Formula & Symmetry & System & Theory & Remark & Result & measured \\
\hline
CsZn4P3 & P4/mmm & - & LC-ωPBE & - & calculated widest gap near the Fermi level 5.164 eV; calculated gap between filled and empty levels 5.164 eV & - \\
cubic FrPbF$_3$ & Pm$\bar{3}$m, cubic & Al on the Pb site, 1 in 7 & HSE06 & - & calculated widest gap near the Fermi level 4.766 eV; calculated gap between filled and empty levels 0.000 eV & - \\
orthorhombic ordered Ga$_{0.625}$Al$_{0.375}$P & Pmm2, orthorhombic & - & WC & - & calculated widest gap near the Fermi level 1.355 eV; calculated gap between filled and empty levels 1.355 eV & - \\
orthorhombic CrIn2TeO8 & #65 & fluorine-on-oxygen substitution (FO) (next to 1 Cr), 1 out of 16 & r²SCANh & doubtful & calculated widest gap near the Fermi level 1.378 eV & - \\
monoclinic YInGeS$_4$ & P2$_1$, monoclinic & Sc on the Y site, 1 in 4 & HISS & - & calculated widest gap near the Fermi level 2.607 eV; calculated gap between filled and empty levels 2.607 eV & - \\
hexagonal YHBrI & P$\bar{6}$m2, hexagonal & neutral Br vacancy, 32-atom cell & HSE06+D3(BJ) & - & calculated widest gap near the Fermi level 1.914 eV; calculated gap between filled and empty levels 1.074 eV; net spin moment of the cell 1 μB; largest spin moment on one atom 0.140 μB & - \\
SnGeO2 & P4/nmm & In substituting for Sn, 1 in 8 & rVV10 & doubtful: the moment doesn't fit the electron count, so bands are partly filled on this k-mesh & calculated widest gap near the Fermi level 0.732 eV; calculated gap between filled and empty levels 0.000 eV & - \\
hexagonal CdO & P6$_3$mc, hexagonal & neutral H in an interstitial position, 32-atom cell & HSE06 & - & calculated widest gap near the Fermi level 0.813 eV; calculated gap between filled and empty levels 0.000 eV & undoped CdO (phase not stated): band gap 0.84 eV (indirect) \\
Hf$_3$Ti$_2$S$_4$Se$_6$ & - & Ga on the Ti site (next to 1 S and 5 Se) in a sheet, 1 in 4 & HSE06 & - & calculated widest gap near the Fermi level 0.996 eV; calculated gap between filled and empty levels 0.000 eV & - \\
orthorhombic KCN & Pmmn, orthorhombic & - & HSE06 & - & calculated widest gap near the Fermi level 6.977 eV; calculated gap between filled and empty levels 6.977 eV & - \\
trigonal BaSrAg$_2$P$_2$ & P$\bar{3}$m1, trigonal & Ge on the P site, 1 in 8 & B1WC & - & calculated widest gap near the Fermi level 0.346 eV; calculated gap between filled and empty levels 0.000 eV & - \\
SiCl2 & Pnma & neutral Si-on-Cl antisite (site 1 of 2), 24-atom cell & HSE06+D3(BJ) & - & calculated widest gap near the Fermi level 0.890 eV; calculated gap between filled and empty levels 0.795 eV; net spin moment of the cell 1 μB; largest spin moment on one atom 0.361 μB & - \\
rhombohedral Rb$_2$KAg$_3$Sb$_2$ & R$\bar{3}$m, rhombohedral & neutral K-on-Ag antisite defect, 32-atom cell & LDA & doubtful & calculated widest gap near the Fermi level 0.203 eV & - \\
rhombohedral GeAs$_2$Te$_4$ & R$\bar{3}$m, rhombohedral & Cl on the Ge site, 1 in 4 & HSE06 & - & calculated widest gap near the Fermi level 0.385 eV; calculated gap between filled and empty levels 0.000 eV & - \\
monoclinic Bi$_3$PS$_3$ & P2$_1$/m, monoclinic & neutral Bi-on-P antisite defect, 28-atom cell & GGA-PBEsol & - & calculated widest gap near the Fermi level 0.220 eV; calculated gap between filled and empty levels 0.220 eV & - \\
rhombohedral SnZrBr$_6$ & R$\bar{3}$, rhombohedral & - & GGA-PBEsol & - & calculated widest gap near the Fermi level 1.580 eV; calculated gap between filled and empty levels 1.580 eV & - \\
Ge2N2O & Cm & Se substituting for Ge, 1 in 12 & r²SCAN+D3(BJ)-ATM & - & calculated widest gap near the Fermi level 2.485 eV; calculated gap between filled and empty levels 2.485 eV & - \\
trigonal In$_3$PAs$_2$ & P3m1, trigonal & - & r²SCAN & - & calculated widest gap near the Fermi level 0.350 eV; calculated gap between filled and empty levels 0.350 eV & In3PAs2 (alloy, F-43m): band gap 0.7 eV (0 K, transmission edge and photoluminescence) \\
trigonal CsInVCl$_6$ & P312, trigonal & neutral vanadium interstitial, 27-atom cell & r²SCANh & not the ground state & calculated widest gap near the Fermi level 0.858 eV; calculated gap between filled and empty levels 0.603 eV; net spin moment of the cell 8 μB; largest spin moment on one atom 2.568 μB & - \\
scheelite-type YVO$_4$ & - & Ge on the vanadium site, 25% Ge & TASK & - & calculated widest gap near the Fermi level 3.323 eV; calculated gap between filled and empty levels 0.000 eV & undoped YVO4 (I41/amd): band gap 3.8 eV \\
orthorhombic Na$_2$Ga$_2$GeS$_6$ & Fdd2, orthorhombic & - & TASK & - & calculated widest gap near the Fermi level 3.988 eV; calculated gap between filled and empty levels 3.988 eV & band gap 3.1 eV \\
tetragonal Rb$_2$Cu$_2$TiS$_4$ & P4$_2$/mcm, tetragonal & P on the S site, 6.25% P & r²SCAN & - & calculated widest gap near the Fermi level 1.267 eV; calculated gap between filled and empty levels 0.391 eV & undoped Rb2Cu2TiS4 (P42/mcm): optical gap 2.19 eV (at an unstated temperature, from optical measurements) \\
orthorhombic Ca$_4$NBiSe & Cmcm, orthorhombic & - & LDA & - & calculated widest gap near the Fermi level 0.705 eV; calculated gap between filled and empty levels 0.705 eV & - \\
triclinic Ga$_2$AlPSb$_2$ & P1, triclinic & - & HSE06 & - & calculated widest gap near the Fermi level 0.925 eV; calculated gap between filled and empty levels 0.925 eV & - \\
rhombohedral K$_4$CdCl$_6$ & R$\bar{3}$c, rhombohedral & neutral Cl vacancy, 44-atom cell & DD-RSH-CAM & - & calculated widest gap near the Fermi level 3.885 eV; calculated gap between filled and empty levels 3.112 eV; net spin moment of the cell 1 μB; largest spin moment on one atom 0.279 μB & - \\
tetragonal Ag$_6$SiSO$_8$ & I4$_1$/amd, tetragonal & Ge on the Ag site (4-fold site), 1 in 12 & HSE06 & doubtful & calculated widest gap near the Fermi level 0.961 eV & - \\
trigonal Al4GaInAs6 & #156 & neutral arsenic antisite on the indium site (AsIn), 48-atom supercell & LDA & - & calculated widest gap near the Fermi level 0.213 eV; calculated gap between filled and empty levels 0.213 eV & - \\
orthorhombic GeSi$_5$ & Pmm2, orthorhombic & B on the Si site (site 3 of 7), 5% B & LDA & - & calculated widest gap near the Fermi level 0.243 eV; calculated gap between filled and empty levels 0.000 eV & - \\
monoclinic SrZrGeO$_5$ & C2/c, monoclinic & Bi on the Zr site, 1 in 4 & r²SCAN & - & calculated widest gap near the Fermi level 2.410 eV; calculated gap between filled and empty levels 0.493 eV & - \\
zinc-blende BeSe & F-43m & Bi substituting for Se, 1 in 27 & GGA-PBEsol & - & calculated widest gap near the Fermi level 1.542 eV; calculated gap between filled and empty levels 0.000 eV & undoped BeSe (F-43m): band gap 4.0 eV \\
Sb2Se2Te & R-3m & - & GGA-PBEsol & - & calculated widest gap near the Fermi level 0.371 eV; calculated gap between filled and empty levels 0.371 eV & - \\
orthorhombic AgCuIn$_2$Sn$_2$S$_8$ & Imm2, orthorhombic & - & HSE06 & - & calculated widest gap near the Fermi level 1.440 eV; calculated gap between filled and empty levels 1.440 eV & - \\